Calculated properties

With r²SCAN+rVV10, we obtain for Ta2NbSe2S4 (space group Cm) a calculated Eg (with SOC) of 0.00 eV. With r2SCAN, we obtain for Ta2NbC3 (space group Immm) a calculated Eg (with SOC) of 0.00 eV. With HSE06, we obtain for a chemically disordered alloy of BaGe0.25Si0.75O3 (space group P212121) a calculated Eg (with SOC) of 6.01 eV, a calculated Eg^dir of 6.21 eV and a calculated bowing constant of the band gap of 0.81 eV. Calculations on a chemically disordered alloy of HfSe0.125O1.875 (space group P21/c) with HSE06 yield a calculated Eg (with SOC) of 3.90 eV. With HSE06, we obtain for a random alloy of In0.108Ga0.892P (space group F-43m) a calculated Eg (with SOC) of 2.23 eV, a calculated Eg^dir of 2.64 eV and a calculated bowing constant of the band gap of 0.08 eV. Calculations on a chemically disordered alloy of Co0.75Al1.25O3 (space group R-3c) with HSE06 yield a calculated Eg (with SOC) of 4.10 eV. With HSE06, we obtain for a chemically disordered alloy of Mg0.257Hg0.743Te (space group F-43m) a calculated Eg (with SOC) of 0.46 eV and a calculated bowing constant of the band gap of 0.40 eV. Calculations on a chemically disordered alloy of Cu2ZnSi0.625Ge0.375S4 (space group Pmn21) with HSE06 yield a calculated Eg (with SOC) of 2.19 eV and a calculated bowing constant of the band gap of 0.63 eV. With HSE06, we obtain for a random alloy of ZnTi0.5Ge0.5O3 (space group R-3) a calculated Eg (with SOC) of 4.86 eV. With HSE06, we obtain for a chemically disordered alloy of Zn0.886Hg0.114Se (space group F-43m) a calculated Eg (with SOC) of 1.94 eV and a calculated bowing constant of the band gap of 1.22 eV. With HSE06, we obtain for a chemically disordered alloy of Sr0.875Ca0.125SiO3 (space group P-1) a calculated Eg (with SOC) of 6.21 eV and a calculated bowing constant of the band gap of 0.26 eV. Calculations on a chemically disordered alloy of ZnAl0.5In1.5Te4 (space group I-4) with HSE06 yield a calculated Eg (with SOC) of 1.63 eV and a calculated bowing constant of the band gap of 0.22 eV. With HSE06, we obtain for a chemically disordered alloy of CuGaS0.5Te1.5 (space group I-42d) a calculated Eg (with SOC) of 1.07 eV, a calculated bowing constant of the band gap of 2.15 eV and an optical bowing coefficient including spin–orbit interaction of 2.05 eV. With HSE06, we obtain for a random alloy of ZnMgPN3 (space group Cmc21) a calculated Eg (with SOC) of 4.55 eV, a calculated min. direct Eg (sampled k-points) of 5.52 eV and a calculated bowing constant of the band gap of 0.49 eV. With HSE06, we obtain for a chemically disordered alloy of Ca2Ge0.875Si0.125O4 (space group Pnma) a calculated Eg (with SOC) of 5.47 eV, a calculated Eg^dir of 5.67 eV and a calculated bowing constant of the band gap of 0.46 eV. Calculations on a chemically disordered alloy of Y0.75Ga1.25O3 (space group C2/m) with HSE06 (remark: The cell didn't keep the structure that is given, since its atoms moved up to 1.2 Å from their sites, so its values are those of a distorted form) yield a calculated Eg (with SOC) of 4.05 eV. When undoped Ga1.25Y0.75O3 (Ia-3d) is measured, the optical gap is 5.5 eV (295 K, absorption onset).